Simulation summary

Q: What does hybrid DFT (HSE06) give for holmium oxide (Ho2O3) [Ia-3, cubic] (remark: 4f levels left out)?
A: The theoretical direct band gap is 5.55 eV and the theoretical electronic band gap E_g with SOC included is 5.51 eV.
Measurements on it find a band gap of 5.42 eV and a band gap of 5.3 eV.

Q: What does hybrid DFT (HSE06) give for spinel MgDy2S4 (remark: 4f levels left out)?
A: The theoretical direct band gap is 2.70 eV.

Task: estimate the hybrid DFT (HSE06) result for Al4GeO8 [C2/m, monoclinic].
Answer: theoretical direct band gap 6.01 eV

Q: What does hybrid DFT (HSE06) give for MgKAs [P4/nmm, tetragonal]?
A: The theoretical direct band gap is 1.98 eV and the theoretical electronic band gap E_g with SOC included is 1.85 eV.

Task: estimate the hybrid DFT (HSE06) result for SrHfGeO5 [C2/c].
Answer: theoretical direct band gap 5.43 eV and theoretical electronic band gap E_g with SOC included 5.41 eV

Task: estimate the hybrid DFT (HSE06) result for AlSe4Cl4 [Pca21, orthorhombic].
Answer: theoretical direct band gap 1.96 eV, theoretical electronic band gap E_g with SOC included 1.95 eV, crystallographic density D_x 2.75 g/cm³ and energy relative to the most stable decomposition products -14 meV atom⁻¹

Task: estimate the hybrid DFT (HSE06) result for PtS-type platinum(II) oxide.
Answer: theoretical direct band gap 1.03 eV

Q: What does hybrid DFT (HSE06) give for Ce2ZrO6 [P-3m1]?
A: The theoretical direct band gap is 3.46 eV.

Q: What does hybrid DFT (HSE06) give for Ga2Na2GeS6 [Fdd2, orthorhombic]?
A: The theoretical direct band gap is 3.85 eV.
Experiment gives it a band gap of 3.1 eV.

Task: estimate the hybrid DFT (HSE06) result for herzenbergite (tin monosulfide).
Answer: theoretical direct band gap 1.32 eV
When it is measured, the smallest direct gap is 1.3 eV (alpha-SnS, orthorhombic Pnma, single crystal, 300 K, spectroscopic ellipsometry).

Q: What does hybrid DFT (HSE06) give for InYBa2Se5 [Cmc21, orthorhombic]?
A: The theoretical direct band gap is 2.11 eV, the crystallographic density D_x is 5.31 g/cm³ and the energy relative to the most stable decomposition products is 0 meV atom⁻¹.
In experiments on InYBa2Se5 (Cmc21), the band gap is 2.31 eV (powder, diffuse reflectance).

Q: What does DFT (r2SCAN) give for GaMg2AgSe4 [I-42m, tetragonal]?
A: The theoretical direct band gap is 2.00 eV.

Task: estimate the hybrid DFT (HSE06) result for ScBi3O6 [R-3, rhombohedral].
Answer: theoretical direct band gap 3.58 eV and theoretical electronic band gap E_g with SOC included 3.14 eV

Q: What does r2SCANh give for Ni3CuO6 [P-1, triclinic]?
A: The theoretical direct band gap is 0.42 eV, the crystallographic density D_x is 5.46 g/cm³ and the energy relative to the most stable decomposition products is 92 meV atom⁻¹.

Q: What does hybrid DFT (HSE06) give for vanadium pentoxide (V2O5) [Pnma, orthorhombic]?
A: The theoretical direct band gap is 3.72 eV.
In experiments on V2O5 (Pmmn), the smallest direct gap is 2.3 eV (powder, diffuse reflectance).

Task: estimate the r2SCAN+U result for Ca2TaMoO6 [P21/m].
Answer: theoretical direct band gap 2.44 eV